PBEsol gives tetragonal YRuZnSi$_{2}$ (I$\bar{4}$m2) an atomic volume of 16.1 Å³/atom. PBEsol+DMFT predicts that tetragonal TaMo$_{2}$WN$_{2}$ (P4mm) has a largest persistent d-electron local moment in the paramagnet of 0.098 Bohr magnetons, a maximum instantaneous local moment of a d shell of 1.711 Bohr magnetons and a mass enhancement m*/m of 1.049. v2-sregTM gives Zr5Zn (P-62m) (+2.25% shear strain between [1-100] and [11-20]) a near-Fermi-level density of states (DOS, window half-width ≈ 0.2 eV) of 0.953 states/eV per atom. BEEF-vdW gives tetragonal TiMoWAl (P4mm) a near-Fermi-level density of states (DOS, window half-width ≈ 0.2 eV) of 0.584 states/eV per atom and a mean Fermi speed of 2.792 10⁵ m/s. PBE0 predicts that sphalerite-type cadmium selenide ((111) biaxial strain, ε$_{∥}$ = +3%, ε$_{⊥}$ = 0) has a theoretical lowest direct bandgap of 1.661 eV. As measured, unstrained CdSe (sphalerite, F-43m) has a band gap of 1.7 eV (300 K, direct). HISS gives trigonal LiSrCuF$_{6}$ (P312) an atomic volume of 13.1 Å³/atom. r2SCAN gives D019 Fe3Sn (P63/mmc) (+1.2% biaxial strain in the (0001) plane) an atomic volume of 14.4 Å³/atom. In the lab, unstrained Fe3Sn (P63/mmc) shows a volume of 13.98 Å³/atom (diffraction). MACE-MPA-0 (machine-learned potential) predicts that Ta4VCN4 (P3m1) (remark: without LO-TO splitting) has a top zone-centre optical mode of 488 1/cm. TASK gives B7P2As3Sb2 (R3m) a directionally averaged hole effective mass (harmonic mean) of 0.253 m0. PBEsol gives monoclinic Cs$_{2}$TiF$_{4}$Cl$_{2}$ (C2/m) a lowest optical phonon frequency at Γ (imaginary shown as negative) of 44.70 1/cm, a direction-averaged optical dielectric constant of 2.390 and an isotropically averaged refractive index n(λ → ∞) of 1.546. optB88-vdW gives monoclinic SnGe$_{2}$Se$_{6}$ (C2/m) (remark: doubtful: it includes the strain energy of another functional's geometry) a heat of formation of -0.18 eV/atom. r2SCAN predicts that monoclinic GaAl$_{3}$PSb$_{3}$ (Pm) has a m$_{e}$* of 0.20 m0.